First-principles data

La2GeMoO8 (space group No. 82), (001) biaxial strain, ε = +2.4%; PBEsol; volume: 13.7 Å³/atom
cobalt gallium germanide Co2GaGe (space group No. 225); rev-vdW-DF2; volume: 12.0 Å³/atom
CrNi5 (space group Cmmm); r2SCAN; volume: 10.8 Å³/atom
yttrium lanthanum gallium nitride Y2LaGaN (space group No. 123); r2SCAN; volume: 23.0 Å³/atom
CaGa2Te4 (space group P-42m); PET-OMat-S (machine-learned potential); volume: 37.7 Å³/atom
ordered MgS0.6Se0.4 (space group No. 8), (001) biaxial strain, ε = +1.2%; PBEsol; volume: 24.1 Å³/atom
MgNbN2 (space group R-3m); r2SCAN; volume: 10.4 Å³/atom
ordered In0.75Al0.25Sb0.25P0.75 (space group No. 25); rev-vdW-DF2; volume: 27.2 Å³/atom
Ca2MgTeO6 (space group No. 12); MACE-MPA-0+D3(BJ) (machine-learned potential); volume: 11.8 Å³/atom
Zr-Ir-Ni-Zn compound Zr3IrNi2Zn3 (space group No. 189); r2SCAN+rVV10; volume: 15.7 Å³/atom
Si4Ge3C (space group No. 215); PBEsol; volume: 17.9 Å³/atom
Ti-Pt-Al compound Ti6PtAl2 (space group No. 189); PET-OMAD-S (machine-learned potential); volume: 16.4 Å³/atom
ordered Zn2Sn0.75Ge0.25O4 (space group No. 8); PBEsol; volume: 11.4 Å³/atom
niobium rhodium antimonide NbRhSb (space group No. 216); PBEsol; volume: 19.3 Å³/atom
AlB3N4 (space group No. 8), uniaxially strained by -0.8% along [100]; vdW-DF-C09; volume: 8.5 Å³/atom
silver zinc phosphate (AgZnPO4) (space group No. 82); MS0; volume: 14.4 Å³/atom; vs measured: AgZnPO4 (P21/c): volume 14.08 Å³/atom (296 K, diffraction)
Nb2Pd (space group P4/nmm); HSEsol; volume: 16.5 Å³/atom
Ti4InC2P (space group No. 187); BLYP; volume: 14.5 Å³/atom
Zr3S2Se2Te2 (space group No. 156); rev-vdW-DF2; volume: 26.3 Å³/atom
Y2BiO2 (space group I4/mmm), -1.2% biaxial strain in the (100) plane; PBEsol; volume: 19.4 Å³/atom
zirconium platinum sulfide ZrPt3S8 (space group No. 164); HSE06+D3(BJ); volume: 18.7 Å³/atom
ordered Mg0.5Hg0.5S0.75Se0.25 (space group No. 160), (11-20) biaxial strain, ε = -1%; r2SCAN; volume: 24.9 Å³/atom
Sc-Zr-Ru-Cu compound ScZrRuCu (space group No. 99); vdW-DF3-opt2; volume: 16.8 Å³/atom
zirconium selenide Zr2Se (space group No. 194); MS-PBEl; volume: 21.9 Å³/atom; vs measured: Zr2Se (Pnnm): volume 19.91 Å³/atom (diffraction)